Simulation summary

[r2SCAN] In4GaSb5 [R-3m]: volume = 27 Å³ per atom
[r2SCAN] Ba₂Ag₄CuGe₃ [P4̄m2], +0.5% (001) biaxial strain: reflectance at 589 nm = 56.03 %, refractive index at 589 nm = 2.114, extinction coefficient at 589 nm = 3.087, refractive index at 193 nm = 1.227, extinction coefficient at 193 nm = 1.734
[PBEsol+D3(BJ)] wurtz-stannite AgCd₂GaS₄: hole mass (harmonic mean over directions) = 0.413 m_e
[vdW-DF-cx+U] CdMnSe₂ [Cm]: calculated band gap = 1.1 eV
[PBEsol] Y₂CoIn₈ [P4/mmm]: elastic constant C33 = 120.6 GPa, elastic constant C44 = 32.28 GPa, Poisson's ratio (Hill average) = 0.282, longitudinal speed of sound in a polycrystal = 3.900 km/s, transverse speed of sound in a polycrystal = 2.148 km/s, elastic Debye temperature = 253.3 K
[PET-OMat-S (machine-learned potential)] Tm2PdPtAs2 [P-4m2]: elastic constant C44 = 49.71 GPa, Poisson's ratio (Hill average) = 0.334, longitudinal speed of sound in a polycrystal = 3.908 km/s, transverse speed of sound in a polycrystal = 1.951 km/s, elastic Debye temperature = 235.3 K
[r2SCAN] ZnIrBr₆ [R3̄]: density = 6.059 g/cm³, mean distance to the nearest neighbour = 2.508 Å, lattice constant a = 6.388 Å, lattice constant c = 17.14 Å, mean distance from the Br site to its 2 nearest neighbours = 2.560 Å
[HSE06] wurtzite ZnS [P63mc], started as wurtzite: calculated band gap = 3.4 eV [measured: band gap = 3.91 eV (2H, 2 K, gap at Gamma)]
[HSE06+D3] C₅FeO₅ [C2/c], under 1 GPa: volume = 15 Å³ per atom [measured: C5FeO5 (C2/c) at ambient pressure: volume = 16.01 Å³/atom (diffraction)]
[r²SCAN+SOC] MgV₃N [Pm3̄m], lattice parameters set to MgTi₃N values: net magnetic moment = 0.8 μB per atom
[rev-vdW-DF2] Pb₅SiC₄ [R3m]: volume = 19 Å³ per atom
[optB86b-vdW] ZrTaW [Imma]: calculated band gap = 0.0 eV
[EAM (force field)] Ta₅W₄Mo [P4/mmm], uniaxial [110] strain of +3%: volume = 17 Å³ per atom
[PBEsol] InGaP2 [P3m1], +1.5% biaxial strain in the (0001) plane: hole mass (harmonic mean over directions) = 0.202 m_e, energy relative to the unstrained cell = 4.716 meV/atom, mean in-plane stress, positive in tension = 2.251 GPa
[r2SCAN] Zr₃Ga₃Al₂ [Pmmm]: lattice constant a = 4.020 Å, lattice constant b = 4.204 Å, lattice constant c = 8.587 Å, density = 6.142 g/cm³, mean distance to the nearest neighbour = 2.842 Å, shortest distance from Ga to its first shell of neighbours = 2.781 Å
[PET-OMat-S (machine-learned potential)] InGeP [P3m1]: volume = 26 Å³ per atom